First-principles data

When Al1 B2 N3 (010) (Cc) (12.1 Å slab) is calculated with HSE06@PBE, the calculated energy gap is 3.81 eV. We ran DFT (PBE) on a Ni atom occupying a Si lattice site (Ni_{Si}) (site 1 of 2) in ordered Ba0.5Sr0.5Si2 (P-3m1) (sublattice concentration 1/16) and found that its lattice constant a is 4.061 Å, its lattice parameter c is 10.10 Å, its mean distance between the dopant and its 3 nearest neighbours is 2.207 Å and its relative variation of the volume per atom is -2.021 %. When ordered W0.375Mo0.625N (P3m1) is calculated with r2SCAN meta-GGA, the density of states N(E) averaged over approximately EF ± 0.4 eV is 0.352 states/eV per atom. We ran DFT-LDA on ordered ZnS0.75Se0.25 (Pmm2) and found that its calculated energy gap is 1.54 eV. When Pd1 S6 Ta2 (C2/m) is calculated with DFT-LDA, the V/N is 18.0 Å³ per atom. In experiments on it, the volume is 19.25 Å³/atom (diffraction). We ran HSE06 hybrid DFT on an As atom occupying a S lattice site (As_{S}) in a sheet of ordered GeSe0.75S0.25 (sublattice concentration 1/4) (remark: doubtful: the step to a band edge, which was taken from another method's bands, may not hold here) and found that its calculated energy gap between occupied and unoccupied states is 0.000 eV. When a sheet of As4S3Se3 (Cm) (1 layer) is calculated with PBE+D3(BJ), the E_vac − E_CBM is 4.44 eV. We ran MACE-MPA-0 (machine-learned potential) on B8 Sc3 Y1 (P6/mmm) and found that its V/N is 10.5 Å³ per atom. We ran DFT (PBEsol) on ordered Hf0.5Ti0.5SiO4 (Imm2) (remark: doubtful: the cell and its end members may not have kept one structure) and found that its energy of mixing ΔE_mix (reference states: TiSi3O8 and Hf3TiO8, both in space group Immm) is 79.18 meV/atom. When a neutral Hf monovacancy (V_{Hf}) (4-fold site) in ordered Hf0.75Ti0.25O2 (I-42m) (24-atom supercell, referenced to the pure elements) is calculated with optB88-vdW, the E_f is 16.96 eV. We ran DFT-LDA on a two-dimensional (2D) nanosheet of Sb2 Sn1 Te4 (R-3m) (layer number N = 1) and found that its cleavage energy Ecl is 0.38 J m⁻². When Ta substituting for Hf in HfPtSi (Pnma) (1 in 8) is calculated with DFT (PBE), the energy of substitution is 1.17 eV. We ran DFT (PBEsol) on the (100) surface of α-ZrSi (Pnma) (10.5 Å film) and found that its work function φ is 2.36 eV. When a neutral Cu monovacancy (V_{Cu}) in Al6 Cu1 Pt2 (P-3m1) (36-atom supercell, referenced to the pure elements) is calculated with r2SCAN meta-GGA, the E_f is 1.71 eV. We ran DFT (PBE) on ordered MnSb0.5As0.5 (P-6m2) (remark: doubtful: the cell and its end members may not have kept one structure) and found that its energy of mixing ΔE_mix (reference states: MnSb and MnAs, both in space group P63/mmc) is 34.15 meV/atom. When Cr1 H1 Ti1 (110) (Amm2) (6.2 Å slab) is calculated with DFT (PBEsol) (remark: doubtful), the work function φ is 3.62 eV. We ran PBE+D3(BJ) on a two-dimensional (2D) nanosheet of Bi3 Sb1 Te6 (Cm) (layer number N = 1) and found that its E_form is -0.11 eV atom⁻¹. When ordered Mg0.5Zn0.5Se (10-10) (P6_3mc) (10.8 Å slab) is calculated with PBE+D3(BJ), the calculated energy gap is 1.91 eV. When RuZnB4 (Pmm2) is calculated with DFT (PBEsol) (remark: doubtful: it includes the strain energy of another functional's geometry), the E_form is 0.17 eV atom⁻¹. When a two-dimensional (2D) nanosheet of ordered SnPtS3.5Se0.5 (Cm) (2-layer) is calculated with PBE+D3(BJ), the electron band mass is 0.76 m₀. When ordered Si0.25Ge0.75 (P-4m2) is calculated with DFT (PBEsol), the bulk modulus B is 75 GPa. When Co1 Cu1 (P6_3/mmc) is calculated with DFT (PBE), the E_form is 0.15 eV atom⁻¹. We ran DFT (PBE) on zinc blende titanium(IV) carbide (110) (F-43m) (10.0 Å slab) and found that its IP is 3.58 eV. When Al6 Ti1 W1 (C2/m) is calculated with PW91 (remark: doubtful: it includes the strain energy of another functional's geometry), the E_form is -0.29 eV atom⁻¹. When the (11-20) surface of RuPdSi4 (R-3m) (8.1 Å film) is calculated with DFT (PBE), the work function φ is 4.62 eV. When Ga2CO (R3m) is calculated with MACE-MPA-0 (machine-learned potential), the V/N is 12.6 Å³ per atom. We ran DFT-LDA on the (010) surface of FeCoNi (Imm2) (5.2 Å film) and found that its surface energy is 3.08 J m⁻². We ran TPSS on a Ta atom occupying a Ti lattice site (Ta_{Ti}) in Ni1 Si2 Ti1 (Pmmm) (doped with 25% tantalum and biaxially strained by +1.5% in the (010) plane (tetragonal {110})) and found that its density of states N(E) averaged over approximately EF ± 0.4 eV is 0.492 states/eV per atom. When Pb3 S2 Se1 (11-20) (P-3m1) (8.4 Å slab) is calculated with HSE06 hybrid DFT, the E_vac − E_CBM is 3.17 eV. When rock salt NaCl (Fm-3m) is calculated with PBE+D3, the V/N is 22.4 Å³ per atom. In the lab, NaCl (Fm-3m) shows a volume of 22.42 Å³/atom (295 K, diffraction). When a neutral Au monovacancy (V_{Au}) in A15 Zr3Au (zirconium-rich, 32 atoms/cell) is calculated with DFT (PBE), the E_f is 2.65 eV. We ran DFT-LDA on CsCl-type MgY (110) (10.8 Å slab) and found that its surface energy is 1.09 J m⁻².